Within r²SCAN, a (110) slab of Sc₅RhAu₄ (space group No. 123) (4.7 Å thick film) is found to have a mean nearest-neighbour (NN) spacing of 2.707 Å, a separation of the film's two opposite outermost atomic planes of 2.467 Å and a smallest interatomic separation of 2.573 Å.
Within PET-OMat-S (machine-learned potential), SrSnCdSb2 (space group Cmc21) is found to have a bulk modulus B0 of 35 GPa.
Pt₂PdNi₆ (space group No. 136) was studied in PET-OMat-S (machine-learned potential), where its V/N equals 12.5 A^3/atom.
Within HSE06, Zr₄FeAg (space group No. 124) is found to have an electronic DOS in a window of about ±0.4 eV centered on the Fermi energy of 0.788 states/eV per atom.
Within r²SCAN, a (110) slab of Mg₅Pd₄Sn (space group No. 123) (4.4 Å thick film) is found to have a mean nearest-neighbour (NN) spacing of 2.696 Å, a separation of the film's two opposite outermost atomic planes of 2.579 Å and a smallest interatomic separation of 2.625 Å.
Within r²SCAN+SOC, a (100) slab of Ag₈Sn₃ (space group No. 12) (13.6 Å thick film) is found to have a surface energy of 0.81 J/m².
A thin (10-10)-oriented layer of MoVC₂ (t ≈ 10 Å, outermost C atoms replaced with Ge) was studied in OFR2, where its electronic DOS in a window of about ±0.2 eV centered on the Fermi energy equals 0.800 states/eV per atom.
Within r²SCAN, Pb₇S₅Se₂ (space group No. 166) is found to have a lattice constant a of 4.266 Å and a unit cell dimension c of 73.12 Å.
A (100) slab of BiInSe₃ (space group No. 62) (9.8 Å thick film) was studied in HSE03+SOC, where its calculated electronic band gap equals 1.26 eV. Experiment gives BiInSe3 (alloy, R-3m) a band gap of 0.85 eV (film, optical).
Within r²SCAN+rVV10, Bi_{Si} in SiSb₄Te₇ (space group No. 164) (site fraction 1/4) is found to have an energy of substitution of -0.34 eV.
Within PBEsol+D3, Vac_{S}⁰ (next to 2 Ba and 4 Sr) in BaSr₃S₄ (space group No. 65) (48-site supercell) is found to have a largest local spin magnetic moment μ_spin of 0.000 μ_B.
Within HSE06, MnHfAs2 (space group P-3m1) is found to have an electronic DOS in a window of about ±0.4 eV centered on the Fermi energy of 0.240 states/eV per atom, a near-EF spin polarization of 24.56 % and a largest local spin magnetic moment μ_spin of 4.419 μ_B.
A (010) slab of Pb₃Sn₂S₂Te₃ (space group No. 8) (4.4 Å thick film) was studied in HISS+SOC, where its valence band maximum below the vacuum level equals 5.11 eV.
Y₈FeGa₂ (space group No. 12) was studied in SG4, where its electronic DOS in a window of about ±0.4 eV centered on the Fermi energy equals 1.009 states/eV per atom.
Hᵢ⁰ in Ti₃Cu₂Al (space group No. 123) (24-atom supercell, referenced to the pure elements) was studied in r²SCAN, where its ΔEf equals -0.33 eV.
Sn_{Ge} in Ta₂Ge (space group No. 140) (Sn doping level: 12.5%) was studied in OFR2, where its electronic DOS in a window of about ±0.4 eV centered on the Fermi energy equals 0.610 states/eV per atom.